PET-OMat-S (machine-learned potential) gives tetragonal Mn₂PtNi₅ (P4/mmm, tetragonal) (uniaxial strain ε = -2% along [100]) an E_strained − E_unstrained of 2.208 meV atom⁻¹ and a uniaxial stress (+ tensile, − compressive) of -2.896 GPa.
GGA-PBEsol gives GeSnO4 (F-43m) an atomic volume of 25 A^3/atom.
GGA-PBE gives NbAg3 (Pm-3m) a N(E) within ~0.2 eV of EF of 2.160 states/eV per atom and a mean magnitude of the group velocity on the Fermi surface of 1.817 10⁵ m/s.
GGA-PBEsol predicts that tetragonal MnFeCo₆ (P4/mmm, tetragonal) (ε_biax = -0.8% in the (110) plane) (remark: doubtful) has a N(E) within ~0.2 eV of EF of 1.265 states/eV per atom, a spin polarization near the Fermi level of -39.08 %, a highest spin moment of any atom of 2.478 Bohr magnetons, an E_strained − E_unstrained of 2.058 meV atom⁻¹ and a mean in-plane stress σ∥ (positive = tensile) of -3.821 GPa.
LDA gives hexagonal ZrMoN₂ (P-6m2, hexagonal) (ε_biax = +0.5% in the (0001) plane) a calculated band gap of 0.0 eV.
GGA-PBEsol gives monoclinic ordered Mg₀.₅Zn₀.₅O (C2/m, monoclinic) (ε_biax = +1.5% in the (001) plane) an atomic volume of 10 A^3/atom.
PBE+D3(BJ) predicts that In4PAsSb2 (R3m) (remark: doubtful: it includes the strain energy of another functional's geometry) has a formation energy per atom of -0.1 eV/atom.
PW91 predicts that tetragonal ordered Hf₀.₅Zr₀.₅N (P4/mmm, tetragonal) (ε_biax = -0.8% in the (001) plane) has a N(E) within ~0.2 eV of EF of 0.317 states/eV per atom, a mean magnitude of the group velocity on the Fermi surface of 9.853 10⁵ m/s, an E_strained − E_unstrained of 3.101 meV atom⁻¹ and a mean in-plane stress σ∥ (positive = tensile) of -5.078 GPa.
GGA-PBEsol gives cubic Sr₂FeH₆ (Fm-3m, cubic) a formation energy per atom of -0.6 eV/atom.
GGA-PBEsol predicts that tetragonal ordered Sr₀.₅Ca₀.₅CuO₂ (P4/mmm, tetragonal) (-3% biaxial strain in (110), no Poisson relaxation) has a mean nearest-neighbour distance of 2.046 Å, a shortest Sr nearest-neighbour distance of 2.540 Å and a maximum first-shell Sr–neighbour separation r_max of 2.540 Å.
GGA-PBEsol predicts that rhombohedral Al₂O₃ (R-3, rhombohedral) (-4.5% biaxial strain in (0001), no Poisson relaxation) has an E_strained − E_unstrained of 71.14 meV atom⁻¹ and a mean in-plane stress σ∥ (positive = tensile) of -30.80 GPa.
vdW-DF-cx predicts that Cd2I3Cl (R-3m) has an electron band mass of 0.42 m_0.
MACE-MPA-0 (machine-learned potential) gives tetragonal SrPbSn₂O₆ (P4/mmm, tetragonal) a K0 of 141 GPa.
PET-OMAD-S+D3(BJ) (machine-learned potential) predicts that trigonal Ga₂AlAs₃ (P3m1, trigonal) has a Voigt–Reuss–Hill shear modulus of 37.10 GPa, a Hill Young's modulus EH of 94.67 GPa, an elastic stiffness coefficient c11 of 128.4 GPa, an elastic stiffness coefficient c12 of 45.83 GPa, an elastic stiffness coefficient c13 of 36.98 GPa and an elastic stiffness coefficient c33 of 136.8 GPa.
GGA-PBEsol gives a 2D sheet of PbO a mean nearest-neighbour distance of 2.312 Å, a vertical height h between the lowest and highest atoms of 2.397 Å, a unit cell dimension a of 3.954 Å and a mean Pb-site bond distance (CN = 4) of 2.312 Å.
GGA-PBEsol gives CrMoN2 (Pmm2) (-1% biaxial strain in the (001) plane) an atomic volume of 9 A^3/atom.
GGA-PBEsol gives orthorhombic InBr (Cmcm, orthorhombic) (fixed InI cell) (remark: without LO-TO splitting) a highest optical phonon frequency at Γ of 91 cm^-1.
GGA-PBE predicts that β-LiVAsO₅ (uniaxial strain ε = +1.5% along [100]) has a magnetization M of 0.1 μB/atom.
RPBE predicts that La2O2Te (I4/mmm) has a calculated min. direct gap of 2.208 eV.
PET-OMat-S (machine-learned potential) predicts that orthorhombic BaCoOSe (Cmcm, orthorhombic) (ε_biax = +1.2% in the (001) plane) has an E_strained − E_unstrained of 2.177 meV atom⁻¹ and a mean in-plane stress σ∥ (positive = tensile) of 1.324 GPa.
LDA (VWN) predicts that cubic KMnH₃ (Pm-3m, cubic) (remark: doubtful) has a N(E) within ~0.2 eV of EF of 0.498 states/eV per atom and a spin polarization near the Fermi level of -69.39 %.
MACE-MPA-0+D3(BJ) (machine-learned potential) predicts that tetragonal ordered GaP₀.₅As₀.₂₅Sb₀.₂₅ (P-42m, tetragonal) (fixed In₄P₂AsSb cell) has a Voigt–Reuss–Hill shear modulus of 27.86 GPa, a Hill Young's modulus EH of 57.08 GPa, an elastic stiffness coefficient c11 of 47.70 GPa, an elastic stiffness coefficient c12 of 4.28 GPa, an elastic stiffness coefficient c13 of 7.28 GPa and an elastic stiffness coefficient c33 of 47.05 GPa.
GGA-PBEsol gives orthorhombic GeZnO₂ (Pmc2₁, orthorhombic) (remark: doubtful) a b-axis lattice constant of 7.498 Å.
GFN1-xTB (tight binding) gives InP (+2% strain along the [111] axis, no transverse cell relaxation) a lowest zone-centre optic mode frequency (negative when imaginary) of 318.6 cm^-1.
MACE-MPA-0 (machine-learned potential) gives trigonal HfW₂MoN₄ (P-3m1, trigonal) (+3% biaxial strain in (10-10), no Poisson relaxation) an E_strained − E_unstrained of 44.80 meV atom⁻¹ and a mean in-plane stress σ∥ (positive = tensile) of 20.86 GPa.
PET-OMat-S+D3(BJ) (machine-learned potential) gives trigonal ordered In₀.₂₅Ga₀.₇₅Te₀.₂₅Se₀.₇₅ (P3m1, trigonal) a formation energy per atom of -0.4 eV/atom.
PET-OMAD-S (machine-learned potential) gives Ge5Si7 (P3m1) an elastic stiffness coefficient c44 of 39.17 GPa, a polycrystalline Poisson's ratio ν (Hill average) of 0.254, a calculated Vickers hardness (empirical relation) of 6.943 GPa, a longitudinal wave velocity of the polycrystalline aggregate of 6.156 km/s, an isotropic aggregate VS of 3.535 km/s and a ΘD (elastic) of 423.4 K.
In experiments on ZnS (8-layer polytype, P63mc), the volume is 19.71 Å³/atom (diffraction). GGA-PBE predicts that 6H-ZnS (P6₃mc, hexagonal) (initially P63mc) has an atomic volume of 20 A^3/atom.
GGA-PBE gives Ga2PN (P-4m2) (at 2 GPa) (remark: without LO-TO splitting) a highest optical phonon frequency at Γ of 485 cm^-1.
LDA predicts that hexagonal SbB₅N₆ (P-6m2, hexagonal) has a N(E) within ~0.4 eV of EF of 0.139 states/eV per atom.
PET-OMat-S (machine-learned potential) predicts that monoclinic RuPt₃GeSi₃ (Pm, monoclinic) has a K0 of 177 GPa.
LDA predicts that orthorhombic VSbO₅ (Amm2, orthorhombic) has a lowest zone-centre optic mode frequency (negative when imaginary) of -516.1 cm^-1.